trigonal ordered In0.5Ga0.125Sc0.375N (No. 156) by PET-OMAD-S (machine-learned potential) => elastic stiffness coefficient c44 47.12 GPa, Hill-averaged Poisson ratio 0.340, longitudinal wave velocity of the polycrystalline aggregate 6.123 km/s, transverse acoustic velocity vT in polycrystalline form 3.014 km/s, Debye temperature ΘD from the average sound velocity 413.6 K
rhombohedral NaBiSSe (No. 160) by PET-OMAD-S+D3(BJ) (machine-learned potential) => elastic stiffness coefficient c44 31.77 GPa, Hill-averaged Poisson ratio 0.242, longitudinal wave velocity of the polycrystalline aggregate 3.545 km/s, transverse acoustic velocity vT in polycrystalline form 2.069 km/s, Debye temperature ΘD from the average sound velocity 238.3 K
Y2BiP3 (P-6m2) by PET-MAD-S 1.6 (machine-learned potential) => elastic stiffness coefficient c44 37.44 GPa
fluorite-type Al2Cu (No. 225) by DFT (PBEsol) => elastic stiffness coefficient c44 65.60 GPa, Hill-averaged Poisson ratio 0.257, longitudinal wave velocity of the polycrystalline aggregate 6.604 km/s, transverse acoustic velocity vT in polycrystalline form 3.775 km/s, Debye temperature ΘD from the average sound velocity 499.0 K [experimental value: Al2Cu (I4/mcm): Poisson's ratio 0.34, Debye temperature 402 K (single crystal, from elastic constants, pulse-echo-overlap elastic constants at 4.2 K)]
trigonal ordered HgSe0.75Te0.25 (No. 156) by DFT-LDA => elastic stiffness coefficient c44 11.88 GPa, Hill-averaged Poisson ratio 0.380, longitudinal wave velocity of the polycrystalline aggregate 2.958 km/s, transverse acoustic velocity vT in polycrystalline form 1.302 km/s, Debye temperature ΘD from the average sound velocity 141.6 K
tetragonal PdCu2O4 (palladium copper oxide) (No. 88) by PET-MAD-S 1.6 (machine-learned potential) => elastic stiffness coefficient c44 33.54 GPa, Hill-averaged Poisson ratio 0.334, longitudinal wave velocity of the polycrystalline aggregate 5.545 km/s, transverse acoustic velocity vT in polycrystalline form 2.771 km/s, Debye temperature ΘD from the average sound velocity 425.3 K
AlBNSb (P-6m2) by rVV10 (remark: doubtful: it relaxed to a cell whose proportions differ from the given one's by over 8%) => elastic stiffness coefficient c44 9.18 GPa, Hill-averaged Poisson ratio 0.254
tetragonal CaAl2ZrO6 (calcium aluminum zirconium oxide) (No. 123) by MACE-MPA-0 (machine-learned potential) => elastic stiffness coefficient c44 133.5 GPa, Hill-averaged Poisson ratio 0.222, longitudinal wave velocity of the polycrystalline aggregate 8.784 km/s, transverse acoustic velocity vT in polycrystalline form 5.248 km/s, Debye temperature ΘD from the average sound velocity 802.6 K
tetragonal Co2Ir intermetallic (No. 139) by MACE-MPA-0 (machine-learned potential) (remark: not the ground state) => elastic stiffness coefficient c44 163.8 GPa, Hill-averaged Poisson ratio 0.272, longitudinal wave velocity of the polycrystalline aggregate 5.602 km/s, transverse acoustic velocity vT in polycrystalline form 3.137 km/s, Debye temperature ΘD from the average sound velocity 450.1 K
2H-SiC (No. 186), started as wurtzite by PET-OMat-S (machine-learned potential) => elastic stiffness coefficient c44 152.7 GPa, ΔE relative to P63mc 4.26 meV per atom, Hill-averaged Poisson ratio 0.156, HV (empirical estimate) 28.15 GPa, longitudinal wave velocity of the polycrystalline aggregate 12.01 km/s, transverse acoustic velocity vT in polycrystalline form 7.668 km/s [experimental value: SiC (phase not stated): hardness 2500 kgf/mm², transverse speed of sound 7.5 km/s (ceramic, 298 K, hot-pressed); SiC (α, P63mc): Poisson's ratio 0.16 (ceramic, sintered), longitudinal speed of sound 12200 m/s (ceramic)]
L12 ScAl3 by DFT (r2SCAN) => elastic stiffness coefficient c44 80.45 GPa, Hill-averaged Poisson ratio 0.175, longitudinal wave velocity of the polycrystalline aggregate 8.043 km/s, transverse acoustic velocity vT in polycrystalline form 5.047 km/s, Debye temperature ΘD from the average sound velocity 643.0 K [experimental value: Poisson's ratio 0.201]
beta′-AgZn (Pm-3m) by DFT (r2SCAN) => elastic stiffness coefficient c44 62.28 GPa, Hill-averaged Poisson ratio 0.386 [experimental value: C44 54.8 GPa (ultrasonic pulse-echo data of Matsuo 1980)]
tetragonal Co3Pt2Ni3 intermetallic (No. 115) by SevenNet-l3i5 (machine-learned potential) => elastic stiffness coefficient c44 136.1 GPa, Hill-averaged Poisson ratio 0.306, longitudinal wave velocity of the polycrystalline aggregate 5.321 km/s, transverse acoustic velocity vT in polycrystalline form 2.814 km/s, Debye temperature ΘD from the average sound velocity 407.9 K
tetragonal LaAgBiSb (lanthanum silver bismuth antimonide) (No. 129) by MACE-MPA-0 (machine-learned potential) => elastic stiffness coefficient c44 32.86 GPa
PtAl4 (I4/m) by EAM (force field) => elastic stiffness coefficient c44 55.40 GPa
rhombohedral Bi by DFT (PBE) => elastic stiffness coefficient c44 7.67 GPa [experimental value: C44 11.3 GPa (single crystal, 293 K, ultrasonic)]
Cu by DFT (PBE) => elastic stiffness coefficient c44 74.13 GPa, Hill-averaged Poisson ratio 0.340, longitudinal wave velocity of the polycrystalline aggregate 4.780 km/s, transverse acoustic velocity vT in polycrystalline form 2.352 km/s, Debye temperature ΘD from the average sound velocity 341.6 K [experimental value: C44 75.8 GPa (fcc, single crystal, listed beside 0 K calculations), Poisson's ratio 0.343 (A1 (fcc)), longitudinal speed of sound 4660 m/s, or 4.66 km/s (sheet, grade M-1, acoustic wave velocities), transverse speed of sound 2325 m/s (fcc), Debye temperature 343 K (compiled low-temperature limit)]
tetragonal ordered SnSe0.2Te0.8 (No. 139) by rev-vdW-DF2 => elastic stiffness coefficient c44 15.91 GPa, Hill-averaged Poisson ratio 0.232, longitudinal wave velocity of the polycrystalline aggregate 3.609 km/s, transverse acoustic velocity vT in polycrystalline form 2.133 km/s, Debye temperature ΘD from the average sound velocity 220.3 K
trigonal RbTlSnF6 (rubidium thallium tin fluoride) (No. 156) by SevenNet-0 (machine-learned potential) => elastic stiffness coefficient c44 7.95 GPa, Hill-averaged Poisson ratio 0.340, longitudinal wave velocity of the polycrystalline aggregate 2.497 km/s, transverse acoustic velocity vT in polycrystalline form 1.230 km/s, Debye temperature ΘD from the average sound velocity 156.1 K
rutile HfO2 by DFT-LDA => elastic stiffness coefficient c44 108.3 GPa, Hill-averaged Poisson ratio 0.305 [experimental value: HfO2 (phase not stated): Poisson's ratio 0.2]
fcc Ru by DFT (PBEsol) => elastic stiffness coefficient c44 273.4 GPa, Hill-averaged Poisson ratio 0.245, longitudinal wave velocity of the polycrystalline aggregate 7.007 km/s, transverse acoustic velocity vT in polycrystalline form 4.071 km/s, Debye temperature ΘD from the average sound velocity 566.6 K [experimental value: Ru (P63/mmc): longitudinal speed of sound 6.78 km/s (single crystal, 295 K); Ru (hcp, P63/mmc): Poisson's ratio 0.25 (298 K, annealed), transverse speed of sound 3740 m/s; Ru (hexagonal, P63/mmc): Debye temperature 600 K]
B4N3P (P-43m) by DFT (r2SCAN) => elastic stiffness coefficient c44 309.5 GPa, Hill-averaged Poisson ratio 0.140, HV (empirical estimate) 41.52 GPa, longitudinal wave velocity of the polycrystalline aggregate 14.13 km/s, transverse acoustic velocity vT in polycrystalline form 9.142 km/s, Debye temperature ΘD from the average sound velocity 1537 K
hexagonal ordered InAl0.5Ga0.5Se3 (No. 187) by SevenNet-0 (machine-learned potential) => elastic stiffness coefficient c44 17.94 GPa, Hill-averaged Poisson ratio 0.446
wurtzite GaAs (P63mc) by GFN1-xTB (tight binding) => elastic stiffness coefficient c44 21.98 GPa, Hill-averaged Poisson ratio 0.275, HV (empirical estimate) 4.322 GPa, longitudinal wave velocity of the polycrystalline aggregate 4.296 km/s, transverse acoustic velocity vT in polycrystalline form 2.395 km/s, Debye temperature ΘD from the average sound velocity 275.0 K [experimental value: GaAs (F-43m): Poisson's ratio 0.24, microindentation hardness 7.21 GPa, longitudinal speed of sound 5.24 km/s, transverse speed of sound 3.35 km/s (single crystal, 300 K, piezoelectrically active shear mode), Debye temperature 360 K (300 K)]
hexagonal HfSiC2 (No. 186) by MACE-MPA-0 (machine-learned potential) (remark: doubtful: it relaxed to a cell whose proportions differ from the given one's by over 8%) => elastic stiffness coefficient c44 45.53 GPa
Cu3Au-type TiZn3 by DFT (PBE) => elastic stiffness coefficient c44 74.02 GPa, intraband plasma frequency ωp (isotropic average) 4.688 eV, mean ρ0 × λ over crystal directions 9.349 10⁻¹⁶ Ω m², Hill-averaged Poisson ratio 0.312, longitudinal wave velocity of the polycrystalline aggregate 4.821 km/s, transverse acoustic velocity vT in polycrystalline form 2.519 km/s
trigonal CoPtCu intermetallic (No. 156) by PET-OMat-S (machine-learned potential) => elastic stiffness coefficient c44 61.53 GPa, Hill-averaged Poisson ratio 0.312, longitudinal wave velocity of the polycrystalline aggregate 4.673 km/s, transverse acoustic velocity vT in polycrystalline form 2.443 km/s, Debye temperature ΘD from the average sound velocity 345.1 K
hexagonal Ni7Al2Sn2 intermetallic (No. 187) by MACE-MPA-0 (machine-learned potential) => elastic stiffness coefficient c44 22.69 GPa
TiWCN (R3m) by PET-OMAD-S (machine-learned potential) => elastic stiffness coefficient c44 203.9 GPa, Hill-averaged Poisson ratio 0.259, longitudinal wave velocity of the polycrystalline aggregate 6.895 km/s, transverse acoustic velocity vT in polycrystalline form 3.933 km/s, Debye temperature ΘD from the average sound velocity 606.6 K
Cd2SnSe3 (P-3m1) by SevenNet-0 (machine-learned potential) => elastic stiffness coefficient c44 26.01 GPa, Hill-averaged Poisson ratio 0.330, longitudinal wave velocity of the polycrystalline aggregate 3.672 km/s, transverse acoustic velocity vT in polycrystalline form 1.849 km/s, Debye temperature ΘD from the average sound velocity 210.8 K
rhombohedral ordered Cd0.75Zn0.25Se0.25Te0.75 (No. 160) by PET-MAD-S 1.6 (machine-learned potential) => elastic stiffness coefficient c44 10.35 GPa, Hill-averaged Poisson ratio 0.349, longitudinal wave velocity of the polycrystalline aggregate 3.265 km/s, transverse acoustic velocity vT in polycrystalline form 1.573 km/s, Debye temperature ΘD from the average sound velocity 166.0 K
IrCo4Si10 (I4/mmm) by MACE-MPA-0 (machine-learned potential) => elastic stiffness coefficient c44 92.33 GPa